First-principles data

crystal & space group & system & observed & theory & remark & formation energy from the elements [eV atom⁻¹] \\
\hline
Ga$_5$Sb$_2$P$_2$As & Pm & - & - & PET-MAD-S 1.6 (machine-learned potential) & - & -0.33 \\
CoCrS$_2$Br$_2$ & Pmm2 & freestanding sheet, 1 layer & - & rev-vdW-DF2 & - & -0.68 \\
K4Ag2AsP & Amm2 & - & - & PBE & - & -0.38 \\
GeBi2I2 & R-3m & sheet, 1 layer & - & LDA & - & -0.29 \\
MgMn$_6$Sn$_3$Ge$_3$ & P$\bar{6}$m2 & - & - & PBEsol & - & -0.07 \\
β-InGaO$_3$ & - & - & - & r2SCAN & - & -1.97 \\
orthorhombic LaTaO$_4$ & - & - & - & SevenNet-0 (machine-learned potential) & - & -3.29 \\
W$_2$TiVO$_8$ & Cmmm & - & - & PBE & doubtful & -2.31 \\
Bi3SbTe6 & Cm & - & - & r2SCAN+D3(BJ) & - & -0.23 \\
KLaTi$_2$O$_6$ & I$\bar{4}$2m & - & - & PBEsol & - & -3.13 \\
CaMgHfGe$_2$ & Cmmm & - & - & PBE & doubtful: it includes the strain energy of another functional's geometry & -0.47 \\
Si5Ge2Sn3 & Cm & - & - & SCAN & doubtful: it includes the strain energy of another functional's geometry & 0.14 \\
3C-SiC & F$\bar{4}$3m & - & formation enthalpy = -62.7 kJ/mol (3C, 298 K) & PBE+D3 & doubtful: it includes the strain energy of another functional's geometry & -0.29 \\
YCo4Ni & Cmmm & - & - & PBE & doubtful: it includes the strain energy of another functional's geometry & -0.13 \\
TiCu & P$\bar{6}$m2 & - & TiCu (P4/nmm): formation enthalpy = -22.2 kJ/mol, or -0.115 eV/atom (powder, calorimetry) & PET-MAD-S 1.6 (machine-learned potential) & - & 0.13 \\
PtCu & C2/m & - & - & r2SCAN & - & -0.14 \\
β-Ga2O3 & C2/m & - & formation enthalpy = -259.9 kcal/mol, or -2.254 eV/atom (298 K) & r2SCAN & doubtful: it includes the strain energy of another functional's geometry & -2.04 \\
GeSi2N4 & I-42d & - & - & PBEsol & doubtful & -0.76 \\
InGaS$_2$ & - & freestanding sheet & - & PBEsol & - & -0.59 \\
Cu5ZnS4Te2 & P3m1 & - & - & LDA & doubtful: it includes the strain energy of another functional's geometry & -0.24 \\
GeCSi$_6$O$_{16}$ & P$\bar{4}$ & - & - & vdW-DF-cx & doubtful: it includes the strain energy of another functional's geometry & -2.47 \\
NaScPd$_2$ & P4/mmm & - & - & PET-OMAD-S (machine-learned potential) & - & -0.54 \\
V$_2$N & I4$_1$/amd & - & V2N (P-31m): formation enthalpy = -264.5 kJ/mol (298 K) & PBE & doubtful: it includes the strain energy of another functional's geometry & -0.85 \\
GeSiO4 & C2221 & - & - & vdW-DF2 & - & -2.09 \\